Computed values

| formula | space group | case | lab value | functional | volume per atom [Å^3/atom] |
|---|---|---|---|---|---|
| hexagonal boron nitride | - | +0.5% uniaxial strain along [11-20] | unstrained BN (P63/mmc): volume = 9.04 Å³/atom (diffraction) | r²SCAN+rVV10 | 8.8 |
| ordered In0.5Ga0.25Al0.25P | P3m1 | at 4 GPa | - | PBEsol | 21.7 |
| Hf3Ge | Pm-3m | - | - | mBEEF | 19.0 |
| powellite (calcium molybdenum oxide) | - | - | volume = 12.99 Å³/atom (298 K, diffraction) | MACE-MPA-0 (machine-learned potential) | 13.8 |